Calculated properties

Compound	Space group	Theory	ε(0)	experiment
B-Ta2O5	C2/c	r2SCANh	31.2	Ta2O5 (phase not stated): static permittivity 25 (bulk material)
Sm2Zr3O9	C2	DFT (r2SCAN)	28.4	-
CsHgScSe3	P21/m	HSEsol	15.8	-
Cr2O7Ti2	P-1	r2SCAN+U, with HSE06's ε∞	27.1	-
GeO6Sr2Ti	Fm-3m	PBE0	37.5	-
La2O12PbTi4	Amm2	hybrid DFT (HSE06)	149.0	-
AuNa	Fm-3m	r2SCANh	10.4	-
Cd3S2Se	Fdd2	r2SCAN+rVV10	9.3	-
Rb3ReO5	P-1	r2SCAN0	6.8	-
As4Br2Cl4F7K3O	P1	hybrid DFT (HSE06)	9.4	-
CaO4W	I41/amd	r2SCAN0	7.5	CaO4W (I41/a): static permittivity 10.7 (powder, microwave permittivity measurement)
L-FOSb	-	hybrid DFT (HSE06)	20.9	-
Ga7La5O21Y2	R3	DFT (r2SCAN)	31.0	-
MgTe	P6422	r2SCAN+rVV10	14.9	MgTe (β, wurtzite, P63mc): static permittivity 6.1
Sr2YSb3Te8	C2/m	r2SCAN+rVV10	64.4	-
Gd3O6Sc	P21/c	r2SCAN, with HSE06's ε∞	44.0	-
3R-AgO2Sc	-	r2SCANh	11.5	-
O3PbSi	Pm-3m	r2SCANh	94.7	-
MgS3Te	R3c	r2SCAN+rVV10	27.1	-
GdLiO6Ti2	Cmc21	r2SCAN, with HSE06's ε∞	45.6	-
alpha-Na2O5Si2	-	DFT (r2SCAN)	4.8	-
HfP2O7	P-1	DFT (r2SCAN)	7.7	-
GaNbO12SbScTi2	Cm	DFT (r2SCAN)	34.8	-
B8Ca3MgO16	P21	DFT (r2SCAN)	7.4	-